Relaxed structures from a DFT study of interstitial Ti in ZrSiO4 (I41/amd)

They can include metastable forms and reference structures, such as a clean host or a free molecule. Learned potentials proposed many of the starting structures, and made any amorphous part.

A periodic cell (O64Si16TiZr16, charge +4), relaxed in r2SCAN:
97
Lattice="6.6226 -6.6226 5.988 6.6226 6.6226 5.988 -6.6226 -6.6226 5.988" pbc="T T T"
O 1.238 -1.795 2.632
O -1.217 -1.832 2.71
Zr 3.333 1.676 3.734
Si 0.121 -1.816 3.756
O 3.294 -2.877 4.193
O 3.279 -0.431 4.162
O -0.198 -0.328 4.42
O 0.082 -2.852 4.936
Si 3.296 -1.644 5.247
Zr 0.005 -4.984 5.271
O -4.564 -5.003 5.678
O 2.108 -5.037 5.724
O -2.103 -4.925 5.672
O 4.579 -4.922 5.687
O 2.078 1.61 5.668
O 4.517 1.642 5.665
O 4.521 -1.659 6.316
O 2.06 -1.586 6.312
Si -3.327 -4.942 6.742
Si 3.353 -4.927 6.739
Zr 6.631 -1.604 6.715
Si 3.302 1.579 6.718
Zr 6.668 4.868 6.686
Zr 0.007 -1.694 6.861
O 6.709 -3.728 7.054
O -0.032 -6.178 7.162
O 0.012 -3.744 7.218
O 6.608 0.445 7.181
O 6.597 2.858 7.154
O 6.429 -6.247 7.552
O -3.343 -6.155 7.827
O -3.329 -3.708 7.795
O 3.239 -3.745 7.847
O 3.34 0.416 7.825
O 3.274 2.802 7.792
O 3.545 -6.184 7.857
Zr 3.102 -8.508 8.135
Si -0.037 -4.98 8.248
Si 6.744 -4.76 8.237
Zr 3.326 -1.611 8.216
Zr -3.291 -8.261 8.256
Si 6.621 1.656 8.26
O -1.234 -8.253 8.647
O 5.405 -1.681 8.645
O 7.843 -1.651 8.644
O 1.187 -8.185 8.653
O -1.209 -1.62 8.694
O 1.224 -1.604 8.704
Ti 5.091 -6.606 8.963
O -1.231 -4.96 9.329
O 1.19 -5.027 9.323
O 5.403 -4.76 9.275
O 5.403 1.715 9.33
O 7.839 1.684 9.332
O 7.862 -4.791 9.356
Si -0.04 -8.234 9.727
Si 6.623 -1.623 9.715
Zr 9.93 1.666 9.733
Zr 3.108 -4.711 9.843
Si 0 -1.61 9.775
Zr 3.325 1.645 9.762
O 3.242 -9.462 10.13
O 3.55 -7.021 10.108
O 9.958 -2.867 10.161
O 3.276 -2.771 10.184
O 3.344 -0.383 10.154
O 9.948 -0.419 10.165
O 0.01 -9.469 10.758
O -0.034 -7.034 10.813
O 0.028 -2.87 10.809
O 6.596 -2.828 10.82
O 6.607 -0.411 10.793
O -0.018 -0.42 10.895
Zr 0.005 -11.52 11.119
Si 3.358 -8.271 11.231
Si 9.952 -1.645 11.219
Zr -0.059 -4.98 11.258
Zr 6.662 -4.842 11.288
Si 3.305 -1.549 11.257
O 4.509 -4.909 11.619
O 2.07 -4.92 11.685
O 2.112 -8.165 12.247
O 4.581 -8.283 12.288
O 8.693 -1.671 12.278
O 11.135 -1.672 12.349
O 2.08 -1.578 12.306
O 4.518 -1.61 12.314
Si 3.326 -4.942 12.747
Zr 6.564 -1.611 12.704
O 6.606 -6.171 13.07
O 6.651 -3.721 13.156
O 3.325 -6.167 13.8
O 3.328 -3.721 13.806
Zr 3.309 -8.253 14.23
Si 6.623 -4.98 14.19
O 5.413 -4.972 15.271
O 7.846 -4.986 15.264

A periodic cell (O64Si16TiZr16, charge +3, atomic moments summing to 0.9 μB), relaxed in r2SCAN with forces of up to 0.34 eV/Å left:
97
Lattice="6.6226 -6.6226 5.988 6.6226 6.6226 5.988 -6.6226 -6.6226 5.988" pbc="T T T"
O -1.22 -1.686 2.673
O 1.215 -1.663 2.729
Zr 3.351 1.658 3.741
Si -0.022 -1.691 3.762
O 3.344 -2.878 4.203
O 3.356 -0.446 4.206
O -0.007 -2.892 4.84
O -0.051 -0.469 4.835
Zr 0.018 -4.951 5.242
Si 3.345 -1.665 5.28
O -4.53 -4.991 5.688
O -2.085 -4.997 5.66
O 4.549 -4.964 5.681
O 2.104 -4.938 5.687
O 2.168 1.611 5.687
O 4.573 1.675 5.665
O 2.089 -1.646 6.317
O 4.537 -1.677 6.396
Zr 6.673 -1.665 6.65
Si -3.298 -4.993 6.745
Si 3.33 -4.954 6.748
Zr -0.023 -1.701 6.76
Si 3.389 1.65 6.756
Zr 6.597 4.953 6.767
O -0.041 -6.209 7.165
O 6.577 -6.192 7.196
O -0.007 -3.766 7.169
O 6.67 -3.726 7.185
O 6.58 0.391 7.182
O 6.657 2.85 7.173
O -3.236 -6.232 7.804
O 3.297 -6.204 7.804
O -3.316 -3.771 7.818
O 3.375 0.426 7.814
O 3.343 2.862 7.817
O 3.334 -3.76 7.872
Zr 3.336 -8.325 8.223
Si -0.053 -4.987 8.225
Si 6.673 -4.964 8.232
Zr 3.194 -1.608 8.19
Si 6.641 1.628 8.245
Zr -3.36 -8.287 8.343
O -1.221 -8.303 8.583
O 1.185 -1.667 8.64
O 7.872 -1.573 8.56
O 1.227 -8.273 8.662
O -1.224 -1.677 8.678
O 5.372 -1.834 8.975
O 7.866 -5.061 9.325
O -1.235 -4.956 9.319
O 1.161 -5.017 9.302
O 5.422 -4.833 9.328
O 5.426 1.619 9.326
O 7.874 1.628 9.303
Si -0.025 -8.29 9.701
Zr 3.127 -5.143 9.687
Si 6.833 -1.566 9.746
Zr 9.954 1.642 9.741
Zr 3.324 1.673 9.746
Si -0.01 -1.667 9.752
O 3.328 -9.52 10.147
O 9.909 -2.879 10.147
O 3.184 -0.419 10.124
O 3.368 -7.105 10.151
O 3.023 -2.867 10.191
O 9.928 -0.443 10.153
Ti 4.948 -3.176 10.37
O -0.023 -9.502 10.784
O -0.035 -7.072 10.78
O 0.04 -2.883 10.824
O 6.877 -2.902 10.76
O 0.021 -0.449 10.822
O 6.776 -0.428 10.85
Zr 0.013 -11.605 11.226
Si 3.336 -8.324 11.226
Si 9.955 -1.663 11.221
Si 3.135 -1.563 11.234
Zr 6.818 -5.128 11.314
Zr -0.008 -4.969 11.251
O 4.556 -4.811 11.608
O 2.104 -5.055 11.655
O 4.616 -1.874 11.908
O 2.103 -8.29 12.261
O 4.541 -8.316 12.308
O 8.749 -1.676 12.322
O 11.167 -1.671 12.297
O 2.099 -1.566 12.423
Si 3.327 -4.945 12.725
Zr 6.717 -1.64 12.765
O 6.66 -3.77 13.12
O 6.654 -6.209 13.172
O 3.409 -6.181 13.763
O 3.304 -3.719 13.787
Zr 3.358 -8.279 14.201
Si 6.64 -4.965 14.235
O 5.417 -4.963 15.297
O 7.861 -4.957 15.298

A periodic cell (O64Si16TiZr16, charge -1, atomic moments summing to 0.8 μB), relaxed in r2SCAN with forces of up to 0.39 eV/Å left:
97
Lattice="6.6226 -6.6226 5.988 6.6226 6.6226 5.988 -6.6226 -6.6226 5.988" pbc="T T T"
O -1.175 -1.639 2.661
O 1.262 -1.6 2.669
Si 0.034 -1.547 3.725
Zr 3.347 1.634 3.71
O 3.451 -2.773 4.072
O 3.331 -0.392 4.172
O -0.022 -2.716 4.816
O 0.022 -0.332 4.785
Zr -0.134 -4.755 5.197
Si 3.338 -1.634 5.212
O 2.037 -4.403 5.546
O -2.186 -4.971 5.638
O 2.131 1.668 5.649
O -4.59 -4.979 5.658
O 4.549 -4.882 5.677
O 4.578 1.668 5.661
O 4.544 -1.668 6.29
O 2.107 -1.633 6.273
Si 3.226 -5.12 6.696
Si -3.375 -4.97 6.72
Zr 6.629 -1.665 6.71
Zr 0.016 -1.612 6.727
Si 3.346 1.648 6.728
Zr 6.682 4.966 6.747
O 0.193 -6.112 7.033
O 6.655 -3.735 7.146
O 6.597 0.418 7.148
O 6.615 -6.182 7.182
O -0.079 -3.675 7.197
O 6.748 2.861 7.183
O -3.324 -6.194 7.783
O -3.326 -3.753 7.791
O 3.26 -3.826 7.799
O 3.337 0.415 7.784
O 3.315 2.874 7.794
O 3.601 -6.193 7.991
Zr -3.272 -8.275 8.207
Si 0.054 -4.946 8.191
Si 6.65 -4.942 8.23
Zr 3.305 -1.738 8.187
Si 6.646 1.621 8.234
Zr 3.371 -8.272 8.279
O -1.169 -8.186 8.617
O 1.266 -8.231 8.631
O 5.386 -1.726 8.601
O 1.231 -1.644 8.645
O -1.206 -1.621 8.655
O 7.835 -1.625 8.687
O -1.182 -5.053 9.244
O 5.383 1.754 9.243
O 1.248 -4.971 9.286
O 5.473 -4.863 9.344
O 7.89 -4.943 9.281
O 7.826 1.448 9.354
Si 0.042 -8.251 9.7
Zr 3.371 -4.983 9.717
Si 0.015 -1.653 9.722
Si 6.564 -1.673 9.699
Zr 3.3 1.63 9.707
Zr 9.976 1.745 9.785
O 3.319 -2.881 10.131
O 10.045 -2.935 10.123
O 10.016 -0.523 10.136
O 3.334 -0.449 10.129
O 3.324 -9.507 10.151
O 3.329 -7.081 10.201
O 0.022 -9.482 10.756
O 0.039 -7.057 10.797
O 0.019 -2.891 10.774
O 6.652 -2.858 10.798
O 0.006 -0.449 10.81
O 6.395 -0.447 10.762
Zr -0.044 -11.585 11.217
Si 3.322 -8.306 11.243
Zr 0.042 -4.975 11.208
Zr 6.658 -4.92 11.23
Si 10.088 -1.762 11.218
Si 3.324 -1.664 11.199
Ti 8.372 0.16 11.313
O 2.108 -5.003 11.641
O 4.557 -4.945 11.672
O 8.783 -1.734 12.223
O 2.099 -8.316 12.308
O 4.541 -8.285 12.31
O 4.518 -1.707 12.299
O 11.243 -1.741 12.322
O 2.101 -1.642 12.264
Si 3.318 -4.977 12.727
Zr 6.617 -1.654 12.698
O 6.648 -6.173 13.141
O 6.658 -3.74 13.151
O 3.324 -6.203 13.783
O 3.258 -3.734 13.768
Zr 3.33 -8.281 14.202
Si 6.65 -4.96 14.215
O 5.442 -4.963 15.284
O 7.869 -4.976 15.276

A periodic cell (O64Si16TiZr16, charge -2), relaxed in r2SCAN with forces of up to 0.25 eV/Å left:
97
Lattice="6.6226 -6.6226 5.988 6.6226 6.6226 5.988 -6.6226 -6.6226 5.988" pbc="T T T"
O -1.23 -1.673 2.722
O 1.221 -1.641 2.706
Si 0.004 -1.624 3.767
Zr 3.281 1.653 3.816
O 3.277 -2.886 4.156
O 3.358 -0.452 4.192
O 0.043 -2.839 4.845
O -0.012 -0.4 4.809
Si 3.342 -1.684 5.241
Zr 0 -4.942 5.254
O -4.528 -5.036 5.688
O -2.075 -5.011 5.733
O 2.075 -4.975 5.689
O 4.507 -4.927 5.69
O 2.087 1.525 5.663
O 4.456 1.736 5.702
O 4.604 -1.839 6.24
O 2.13 -1.597 6.317
Zr -0.018 -1.669 6.716
Si -3.321 -4.994 6.77
Si 3.293 -4.949 6.751
Zr 6.61 -1.572 6.808
Zr 6.603 4.991 6.777
Si 3.205 1.503 6.871
O -0.024 -3.748 7.145
O -0.015 -6.159 7.176
O 6.653 -3.69 7.176
O 6.64 0.465 7.222
O 6.618 2.899 7.167
O 6.614 -6.157 7.294
O 3.881 0.277 7.723
O 3.315 -6.156 7.831
O -3.352 -3.759 7.822
O 3.3 -3.743 7.824
O 3.282 2.881 7.833
O -3.342 -6.202 7.853
Zr 3.341 -8.22 8.227
Si -0.02 -4.938 8.244
Zr 3.298 -1.671 8.233
O 1.795 1.11 8.172
Zr -3.341 -8.284 8.251
Si 6.617 -4.895 8.294
Si 6.636 1.699 8.268
O 1.259 -1.861 8.618
O -1.271 -8.193 8.66
O 1.174 -8.062 8.669
O -1.257 -1.742 8.652
O 5.413 -1.704 8.679
O 7.849 -1.62 8.691
O 1.193 -4.955 9.32
O -1.246 -4.932 9.314
O 5.38 -4.884 9.343
O 7.871 1.677 9.317
O 7.832 -4.885 9.365
O 5.454 1.799 9.368
Si -0.075 -8.119 9.732
Si 6.624 -1.646 9.746
Si 0.036 -1.366 9.671
Zr 9.995 1.643 9.731
Zr 3.297 -4.961 9.752
Zr 3.334 1.522 9.767
O 3.129 -9.5 10.122
O 3.32 -7.055 10.186
O 3.317 -2.922 10.185
O 9.885 -2.874 10.184
O 3.188 -0.529 10.156
O 9.964 -0.444 10.172
O 0.165 -9.531 10.525
O 0.006 -2.757 10.762
O 6.613 -2.845 10.827
O 6.588 -0.408 10.791
O -0.092 -7.009 10.878
O -0.081 -0.452 11.081
Si 3.252 -8.298 11.224
Zr -0.079 -4.801 11.229
Si 3.267 -1.716 11.25
Si 9.927 -1.655 11.248
Zr -0.018 -11.579 11.302
Zr 6.604 -4.927 11.356
O 2.048 -4.963 11.672
O 4.486 -4.92 11.658
O 4.493 -8.384 12.257
O 2.044 -8.267 12.302
O 2.081 -1.705 12.348
O 4.503 -1.653 12.296
O 11.127 -1.668 12.342
O 8.706 -1.595 12.312
Si 3.279 -4.976 12.736
Zr 6.585 -1.63 12.695
O 6.343 -6.228 13.056
O 6.825 -3.609 13.175
O 3.293 -6.215 13.78
O 3.306 -3.758 13.808
Zr 3.336 -8.306 14.234
Si 6.787 -5.848 14.636
Ti 7.989 -3.576 14.833
O 5.386 -5.09 15.316

A periodic cell (O64Si16TiZr16, charge -2), relaxed in r2SCAN with forces of up to 0.58 eV/Å left:
97
Lattice="6.6226 -6.6226 5.988 6.6226 6.6226 5.988 -6.6226 -6.6226 5.988" pbc="T T T"
O -1.262 -1.637 2.616
O 1.164 -1.644 2.658
Si -0.071 -1.643 3.708
Zr 3.341 1.706 3.686
O 3.25 -2.966 4.052
O 3.379 -0.425 4.076
O -0.234 -2.893 4.738
O 0.01 -0.44 4.79
Zr -0.07 -5.066 5.22
Ti 1.75 -3.158 5.385
O 2.092 1.811 5.634
O 4.63 1.934 5.609
O 2.147 -5.193 5.688
O -4.573 -4.998 5.684
O -2.148 -4.967 5.672
O 4.573 -4.999 5.664
Si 3.468 -0.632 5.687
O 4.577 -1.631 6.381
O 2.176 -1.431 6.394
Si -3.345 -5.007 6.737
Zr -0.025 -1.618 6.724
Si 3.383 1.422 6.652
Zr 6.628 4.958 6.723
Si 3.381 -5.082 6.754
Zr 6.622 -1.669 6.753
O 6.619 -6.199 7.147
O 0.239 -3.771 7.092
O -0.035 -6.229 7.191
O 6.62 -3.758 7.168
O 6.643 0.435 7.16
O 6.655 2.88 7.176
O 3.378 -6.283 7.825
O -3.316 -6.212 7.807
O -3.342 -3.762 7.786
O 3.328 -3.829 7.804
O 3.359 2.751 7.766
O 3.275 0.42 8.046
Zr 3.301 -8.425 8.192
Si 0.064 -4.969 8.194
Si 6.636 -4.988 8.224
Si 6.634 1.654 8.235
Zr -3.31 -8.356 8.325
Zr 3.325 -1.693 8.34
O 7.848 -1.686 8.646
O -1.21 -8.313 8.661
O 1.223 -8.292 8.673
O -1.226 -1.722 8.687
O 1.241 -1.683 8.691
O 5.415 -1.7 8.695
O -1.184 -4.869 9.224
O 1.253 -5.016 9.294
O 5.424 -4.998 9.296
O 7.866 -4.991 9.275
O 5.405 1.573 9.277
O 7.854 1.721 9.313
Si -0.009 -8.282 9.738
Zr 3.344 -5.046 9.733
Si 0.01 -1.668 9.729
Si 6.649 -1.717 9.738
Zr 3.322 1.621 9.748
Zr 9.979 1.64 9.68
O 3.308 -9.527 10.14
O 3.305 -7.103 10.147
O 9.897 -2.868 10.096
O 9.971 -0.472 10.133
O 3.327 -2.937 10.192
O 3.32 -0.499 10.243
O 0 -9.494 10.814
O -0.056 -7.044 10.787
O 0.072 -2.873 10.807
O 6.623 -2.938 10.79
O 6.676 -0.536 10.818
O 0.003 -0.44 10.789
Zr 0.008 -11.59 11.217
Si 3.292 -8.311 11.217
Zr 6.685 -4.974 11.23
Zr 0.008 -4.94 11.209
Si 9.933 -1.688 11.205
Si 3.319 -1.727 11.288
O 2.109 -5.013 11.636
O 4.56 -5.044 11.636
O 2.061 -8.305 12.27
O 4.477 -8.266 12.316
O 2.091 -1.715 12.337
O 4.55 -1.722 12.33
O 8.724 -1.708 12.291
O 11.162 -1.703 12.255
Si 3.334 -5.015 12.691
Zr 6.617 -1.671 12.725
O 6.694 -6.139 13.141
O 6.622 -3.725 13.161
O 3.359 -3.792 13.733
O 3.297 -6.219 13.779
Zr 3.319 -8.29 14.206
Si 6.66 -4.944 14.219
O 5.432 -4.984 15.277
O 7.845 -4.925 15.32

A periodic cell (O64Si16TiZr16, charge -2, atomic moments summing to 1.7 μB), relaxed in r2SCAN with forces of up to 0.25 eV/Å left:
97
Lattice="6.6226 -6.6226 5.988 6.6226 6.6226 5.988 -6.6226 -6.6226 5.988" pbc="T T T"
O -1.243 -1.723 2.661
O 1.186 -1.587 2.66
Si -0.026 -1.624 3.727
Zr 3.335 1.703 3.688
O 3.39 -0.439 4.029
O 3.071 -3.054 4.152
O 0.053 -2.843 4.796
O -0.08 -0.396 4.775
Zr 0.02 -5.011 5.211
O 4.608 -5.092 5.633
Si 3.474 -0.575 5.64
O 2.091 1.819 5.634
O 4.643 2.025 5.615
O 2.17 -5.296 5.697
O -4.534 -5.004 5.674
O -2.091 -4.962 5.667
Ti 1.928 -3.2 5.929
O 4.515 -1.651 6.338
O 2.096 -1.204 6.313
Si 3.414 1.465 6.636
Si 3.44 -5.204 6.726
Si -3.303 -5.019 6.727
Zr 6.582 -1.671 6.745
Zr -0.021 -1.587 6.748
Zr 6.633 4.952 6.735
O 0.151 -3.772 7.148
O 6.641 -3.767 7.141
O 6.556 0.44 7.135
O -0.029 -6.229 7.182
O 6.618 -6.207 7.161
O 6.722 2.878 7.179
O 3.303 -3.863 7.649
O -3.292 -6.233 7.785
O -3.332 -3.782 7.791
O 3.343 2.77 7.76
O 3.432 -6.328 7.861
O 3.363 0.445 8.012
Zr 3.301 -8.45 8.211
Si 0.044 -4.994 8.217
Si 6.634 -4.981 8.217
Si 6.641 1.643 8.225
Zr -3.342 -8.379 8.338
Zr 3.268 -1.702 8.263
O 7.829 -1.656 8.636
O -1.23 -8.343 8.662
O 1.214 -8.277 8.673
O -1.25 -1.679 8.687
O 5.404 -1.727 8.66
O 1.188 -1.633 8.671
O 1.26 -5.025 9.289
O 7.858 -4.99 9.276
O -1.193 -4.91 9.255
O 5.405 -4.941 9.27
O 7.867 1.548 9.274
O 5.431 1.684 9.298
Si -0.021 -8.283 9.732
Zr 3.343 -5.046 9.735
Si -0.014 -1.651 9.734
Si 6.62 -1.695 9.72
Zr 3.344 1.602 9.732
Zr 9.971 1.636 9.674
O 3.271 -9.536 10.143
O 9.883 -2.866 10.086
O 9.95 -0.481 10.125
O 3.314 -7.097 10.175
O 3.275 -2.948 10.159
O 3.295 -0.489 10.242
O 0.001 -9.494 10.813
O -0.079 -7.045 10.783
O 0.07 -2.866 10.798
O 6.631 -2.913 10.782
O 6.615 -0.505 10.805
O -0.005 -0.437 10.808
Zr 0.04 -11.595 11.207
Si 3.28 -8.323 11.225
Zr 6.683 -4.954 11.23
Zr 0.002 -4.933 11.213
Si 9.928 -1.691 11.204
Si 3.303 -1.735 11.261
O 2.107 -5.029 11.642
O 4.553 -4.99 11.621
O 4.486 -8.355 12.297
O 2.049 -8.294 12.279
O 4.537 -1.757 12.306
O 2.089 -1.732 12.336
O 8.72 -1.698 12.292
O 11.162 -1.702 12.26
Si 3.34 -5.015 12.691
Zr 6.601 -1.665 12.709
O 6.639 -6.114 13.138
O 6.642 -3.706 13.155
O 3.353 -6.235 13.753
O 3.342 -3.802 13.757
Zr 3.303 -8.294 14.201
Si 6.657 -4.923 14.218
O 5.434 -4.943 15.277
O 7.854 -4.94 15.307

A periodic cell (O64Si16TiZr16, charge -1, atomic moments summing to 0.9 μB), relaxed in r2SCAN with forces of up to 0.21 eV/Å left:
97
Lattice="6.6226 -6.6226 5.988 6.6226 6.6226 5.988 -6.6226 -6.6226 5.988" pbc="T T T"
O -1.245 -1.717 2.665
O 1.188 -1.594 2.658
Si -0.025 -1.621 3.725
Zr 3.332 1.701 3.686
O 3.383 -0.447 4.043
O 3.037 -3.06 4.171
O 0.043 -2.849 4.798
O -0.067 -0.401 4.784
Zr 0.006 -5.04 5.183
O 2.084 1.813 5.638
O 4.634 2.01 5.609
O 2.156 -5.305 5.681
O 4.591 -5.066 5.653
O -4.532 -5.007 5.67
O -2.092 -4.961 5.664
Si 3.471 -0.589 5.654
Ti 1.901 -3.221 5.823
O 4.526 -1.643 6.366
O 2.115 -1.265 6.357
Si 3.405 1.463 6.635
Si 3.406 -5.167 6.729
Si -3.304 -5.018 6.727
Zr 6.601 -1.671 6.735
Zr -0.028 -1.583 6.748
Zr 6.634 4.953 6.732
O 0.176 -3.781 7.109
O 6.635 -3.762 7.146
O 6.55 0.435 7.129
O -0.031 -6.23 7.174
O 6.614 -6.205 7.158
O 6.713 2.875 7.176
O 3.169 -3.759 7.565
O -3.293 -6.232 7.787
O -3.332 -3.781 7.79
O 3.346 2.767 7.764
O 3.423 -6.271 7.877
O 3.336 0.439 8.021
Zr 3.301 -8.438 8.205
Si 0.049 -4.992 8.205
Si 6.624 -4.979 8.219
Si 6.632 1.638 8.218
Zr -3.337 -8.362 8.324
Zr 3.328 -1.655 8.315
O 7.835 -1.661 8.635
O -1.234 -8.353 8.67
O 1.216 -8.275 8.671
O -1.217 -1.685 8.674
O 1.233 -1.672 8.663
O 5.407 -1.717 8.675
O -1.191 -4.896 9.238
O 1.26 -5.016 9.286
O 7.847 -4.993 9.281
O 5.384 -4.924 9.261
O 7.858 1.536 9.269
O 5.419 1.666 9.291
Si -0.019 -8.286 9.732
Si 0.016 -1.659 9.728
Si 6.637 -1.701 9.727
Zr 3.332 1.624 9.74
Zr 9.968 1.611 9.671
Zr 3.333 -5.059 9.765
O 3.277 -9.53 10.139
O 3.301 -2.942 10.146
O 9.892 -2.869 10.087
O 9.966 -0.485 10.124
O 3.316 -7.098 10.177
O 3.327 -0.499 10.231
O 0.009 -9.495 10.816
O -0.074 -7.046 10.782
O 0.08 -2.867 10.799
O 6.637 -2.916 10.787
O 6.615 -0.512 10.808
O 0.018 -0.439 10.794
Zr 0.033 -11.594 11.214
Si 3.287 -8.323 11.226
Zr 6.681 -4.954 11.236
Zr -0.004 -4.936 11.205
Si 9.937 -1.694 11.205
Si 3.318 -1.74 11.266
O 2.107 -5.02 11.649
O 4.55 -4.99 11.631
O 4.495 -8.35 12.298
O 2.062 -8.295 12.285
O 4.543 -1.759 12.317
O 2.096 -1.729 12.329
O 8.728 -1.69 12.293
O 11.165 -1.693 12.268
Si 3.338 -5.01 12.704
Zr 6.61 -1.672 12.72
O 6.64 -6.127 13.15
O 6.637 -3.715 13.159
O 3.352 -6.236 13.76
O 3.335 -3.798 13.773
Zr 3.314 -8.3 14.205
Si 6.65 -4.928 14.225
O 5.426 -4.946 15.288
O 7.85 -4.943 15.312

A periodic cell (O64Si16TiZr16, charge -1, atomic moments summing to 2.5 μB), relaxed in r2SCAN with forces of up to 0.20 eV/Å left:
97
Lattice="6.6226 -6.6226 5.988 6.6226 6.6226 5.988 -6.6226 -6.6226 5.988" pbc="T T T"
O -1.24 -1.723 2.665
O 1.193 -1.576 2.661
Si -0.019 -1.62 3.725
Zr 3.337 1.703 3.684
O 3.4 -0.438 4.033
O 3.107 -3.052 4.143
O 0.091 -2.848 4.79
O -0.091 -0.405 4.79
Zr -0.02 -5.044 5.2
O 4.6 -5.095 5.637
Si 3.469 -0.576 5.642
O 2.083 1.815 5.636
O 4.638 2.012 5.612
O 2.163 -5.257 5.695
O -4.53 -5.007 5.668
O -2.087 -4.961 5.669
Ti 1.946 -3.197 5.882
O 2.085 -1.228 6.303
O 4.502 -1.648 6.36
Si 3.406 1.463 6.634
Si 3.437 -5.19 6.736
Si -3.308 -5.019 6.729
Zr 6.583 -1.67 6.738
Zr 6.634 4.954 6.735
Zr -0.058 -1.569 6.764
O 0.17 -3.772 7.136
O 6.635 -3.761 7.144
O 6.552 0.438 7.14
O -0.027 -6.219 7.163
O 6.616 -6.204 7.157
O 6.72 2.878 7.181
O 3.278 -3.822 7.626
O -3.291 -6.233 7.784
O -3.332 -3.78 7.788
O 3.345 2.761 7.765
O 3.422 -6.311 7.867
O 3.343 0.435 8.015
Zr 3.305 -8.45 8.209
Si 0.05 -4.992 8.214
Si 6.63 -4.979 8.216
Si 6.64 1.644 8.227
Zr -3.333 -8.378 8.335
Zr 3.296 -1.677 8.297
O 7.821 -1.654 8.638
O -1.222 -8.339 8.656
O 1.218 -8.278 8.674
O -1.234 -1.673 8.674
O 5.393 -1.714 8.67
O 1.207 -1.642 8.658
O -1.19 -4.908 9.246
O 1.264 -5.026 9.286
O 7.853 -4.991 9.279
O 5.399 -4.935 9.267
O 7.857 1.546 9.29
O 5.428 1.678 9.307
Si -0.018 -8.283 9.733
Si 0 -1.652 9.731
Si 6.616 -1.693 9.723
Zr 3.328 1.613 9.732
Zr 9.977 1.628 9.663
Zr 3.34 -5.057 9.75
O 3.275 -9.539 10.143
O 3.284 -2.941 10.147
O 9.888 -2.866 10.086
O 9.942 -0.48 10.129
O 3.315 -7.102 10.178
O 3.31 -0.497 10.235
O -0.001 -9.495 10.814
O -0.078 -7.048 10.789
O 0.074 -2.866 10.793
O 6.629 -2.905 10.787
O 6.601 -0.494 10.804
O 0.009 -0.438 10.8
Zr 0.035 -11.594 11.211
Si 3.279 -8.328 11.225
Zr 6.679 -4.951 11.224
Zr 0 -4.934 11.211
Si 9.93 -1.692 11.207
Si 3.309 -1.74 11.267
O 2.107 -5.028 11.643
O 4.553 -4.995 11.623
O 4.494 -8.365 12.295
O 2.055 -8.298 12.287
O 4.543 -1.757 12.31
O 2.091 -1.735 12.332
O 8.719 -1.693 12.293
O 11.162 -1.699 12.264
Si 3.339 -5.018 12.692
Zr 6.606 -1.676 12.721
O 6.635 -6.131 13.147
O 6.639 -3.719 13.153
O 3.353 -6.242 13.751
O 3.341 -3.805 13.758
Zr 3.291 -8.299 14.211
Si 6.652 -4.928 14.221
O 5.433 -4.952 15.28
O 7.853 -4.942 15.306

A periodic cell (O64Si16TiZr16, charge +4), relaxed in r2SCAN:
97
Lattice="6.6226 -6.6226 5.988 6.6226 6.6226 5.988 -6.6226 -6.6226 5.988" pbc="T T T"
Ti 1.648 0.117 1.491
O -1.21 -1.736 2.634
O 1.228 -1.427 2.617
Si -0.024 -1.619 3.738
Zr 3.414 1.688 3.794
O 3.341 -0.465 4.123
O 3.335 -2.906 4.191
O 0.084 -2.864 4.754
O -0.034 -0.395 4.792
Zr 0.028 -4.969 5.209
Si 3.312 -1.648 5.251
O -2.1 -4.888 5.546
O 4.492 -5.001 5.65
O 2.082 1.631 5.575
O 2.076 -4.992 5.675
O 4.533 1.673 5.66
O -4.621 -5.175 6.05
O 2.085 -1.65 6.304
O 4.533 -1.644 6.31
Zr 6.373 4.752 6.626
Si -3.135 -4.853 6.727
Zr 0 -1.666 6.735
Zr 6.614 -1.643 6.747
Si 3.274 1.647 6.694
Si 3.288 -4.976 6.754
O -0.052 -6.194 7.138
O -0.018 -3.756 7.137
O 6.463 -3.737 7.113
O 6.625 0.414 7.139
O 6.69 2.834 7.145
O 6.422 -6.192 7.193
O -3.126 -6.193 7.769
O 3.346 -6.194 7.824
O 3.314 -3.757 7.825
O -3.166 -3.737 7.85
O 3.281 0.437 7.775
O 3.27 2.871 7.766
Si 0.008 -4.975 8.208
Si 6.431 -4.853 8.235
Zr 3.297 -1.667 8.226
Si 6.644 1.608 8.22
Zr -3.079 -8.493 8.336
Zr 3.276 -8.273 8.253
O 1.248 -8.258 8.645
O 7.822 -1.695 8.643
O -1.14 -8.321 8.677
O 5.375 -1.683 8.674
O -1.237 -1.643 8.652
O 1.211 -1.649 8.657
O 7.919 -5.174 8.91
O -1.197 -5 9.312
O 1.219 -4.992 9.287
O 7.844 1.616 9.306
O 5.409 1.656 9.251
O 5.396 -4.89 9.416
Zr 3.358 1.653 9.609
Si 6.608 -1.68 9.727
Si -0.015 -1.648 9.71
Si 0.083 -8.294 9.75
Zr 3.269 -4.969 9.753
Zr 9.898 1.588 9.753
O 9.896 -0.457 10.145
O 3.251 -9.539 10.157
O 3.327 -7.078 10.153
O 3.212 -2.864 10.207
O 9.866 -2.897 10.151
O 3.329 -0.395 10.17
O 0.051 -9.52 10.798
O 0.022 -7.08 10.806
O -0.039 -2.906 10.77
O 6.668 -2.917 10.793
O -0.043 -0.466 10.84
O 6.592 -0.456 10.798
Zr -0.119 -11.557 11.168
Si 3.311 -8.303 11.223
Zr 0.02 -5.034 11.197
Si 9.834 -1.671 11.2
Si 3.32 -1.619 11.223
Zr 6.559 -4.97 11.34
O 2.075 -5.006 11.643
O 4.509 -4.966 11.699
O 2.097 -8.319 12.307
O 4.544 -8.305 12.277
O 4.506 -1.736 12.328
O 11.058 -1.698 12.274
O 8.669 -1.636 12.305
O 2.067 -1.428 12.345
Si 3.274 -5.015 12.73
Zr 6.642 -1.65 12.697
O 6.637 -6.185 13.174
O 6.648 -3.752 13.184
O 3.293 -6.209 13.81
O 3.229 -3.789 13.805
Zr 3.305 -8.266 14.203
Si 6.644 -4.975 14.256
O 5.385 -4.951 15.29
O 7.836 -4.991 15.375
